formula & space group & case & functional & static dielectric constant ε$_0$ & experiment \\
\hline
orthorhombic zinc germanate & Imma & same cell size and shape as Zn$_2$SiO$_4$ & PBEsol & 11.4 & unstrained Zn2GeO4 (R-3): static permittivity 7.02 (polycrystal, infrared dispersion analysis) \\